Computed values

Hf$_2$TiPd$_2$Ni$_2$Sb$_4$ [Pm], P = 4 GPa
functional: DFT (r2SCAN)
volume: 18.5 Å3/atom

ordered Sn$_{0.6}$Si$_{0.4}$ [Imma]
functional: DFT-PBEsol
volume: 28.3 Å3/atom

ordered Ga$_{0.75}$Al$_{0.25}$Se$_{0.5}$S$_{0.5}$ [P3m1], -1.2% uniaxial strain parallel to [1$\bar{1}$00]
functional: rev-vdW-DF2
volume: 23.2 Å3/atom

Cu$_4$In$_3$Sn$_2$Sb [P3m1]
functional: DFT-PBEsol
volume: 19.9 Å3/atom

GaBiS [C2/m]
functional: r2SCAN+D3(BJ)
volume: 27.0 Å3/atom

YbScRh$_2$Te$_2$ [P$\bar{4}$m2], (001)-plane biaxial strain: +0.5%
functional: DFT (r2SCAN)
volume: 21.7 Å3/atom

CsCaP [P4/nmm]
functional: DFT-PBEsol
volume: 33.6 Å3/atom

TiRuBr$_6$ [P$\bar{3}$1m]
functional: rev-vdW-DF2
volume: 27.1 Å3/atom

ordered In$_{0.875}$Ga$_{0.125}$P$_{0.625}$Sb$_{0.375}$ [R3m], (0001)-plane biaxial strain: +1.5%
functional: MACE-MPA-0+D3(BJ) (machine-learned potential)
volume: 28.8 Å3/atom

VP$_4$ [C2/c], (100)-plane biaxial strain: +1.5%
functional: PET-MAD-S 1.6 (machine-learned potential)
volume: 16.1 Å3/atom

CaIn2O4 [Fd-3m]
functional: MACE-MPA-0 (machine-learned potential)
volume: 14.9 Å3/atom

W2Ru3Ni [Cm], +2.4% biaxial strain in the (100) plane
functional: PET-MAD-S 1.6 (machine-learned potential)
volume: 14.3 Å3/atom

C5H5BrIN [P21/m]
functional: r2SCAN+D3(BJ)
volume: 14.5 Å3/atom

Ru$_3$Cu$_7$ [Cm]
functional: DFT-PBEsol
volume: 12.1 Å3/atom

HgInGa4Se8 [P-42m], -1% biaxial strain in the (001) plane
functional: DFT (r2SCAN)
volume: 26.9 Å3/atom

CeSi [Pnma], -1.6% uniaxial strain parallel to [010]
functional: DFT-PBEsol
volume: 22.1 Å3/atom
expt.: unstrained CeSi (Pnma): volume = 24.42 Å³/atom (diffraction)

Mg$_7$MnO$_8$ [P4/mmm], -1% uniaxial strain parallel to [110]
functional: DFT-PBEsol
volume: 9.5 Å3/atom

ZrMo$_4$Se$_{10}$ [P$\bar{3}$m1]
functional: rVV10
volume: 21.9 Å3/atom

K$_2$CuAuCl$_6$ [I4/mmm], (001)-plane biaxial strain: +0.5%
functional: DFT (r2SCAN)
volume: 25.9 Å3/atom

Na$_2$TlCl$_5$ [I4mm]
functional: DFT-PBEsol
remark: doubtful: two programs disagree under PBEsol
volume: 37.8 Å3/atom

Ru$_5$NiAl$_6$ [Cmmm]
functional: vdW-DF3-opt1
volume: 13.0 Å3/atom

Ta$_2$Nb$_7$ [C2/m], P = 2 GPa
functional: DFT (r2SCAN)
volume: 17.8 Å3/atom

Mg$_3$InTe$_4$ [Cmmm]
functional: DFT-PBEsol
volume: 26.8 Å3/atom

ordered HgSe$_{0.6}$Te$_{0.4}$ [Imm2], P = 2 GPa
functional: Stillinger-Weber (force field)
volume: 29.1 Å3/atom